First-principles data

[PBEsol+D3] SrCa2Ga4 in Immm, +3.6% biaxial strain in the (001) plane: volume = 26.3 Å³ per atom
[HSE12] PPdSr in I4_1md, uniaxial [100] strain of -0.5%: volume = 21.5 Å³ per atom
[MS1] AlIn3N2P2 in Amm2: volume = 18.9 Å³ per atom
[DFT-LDA] B1 zirconium carbide: volume = 12.4 Å³ per atom [expt.: volume = 12.98 Å³/atom (298 K, diffraction)]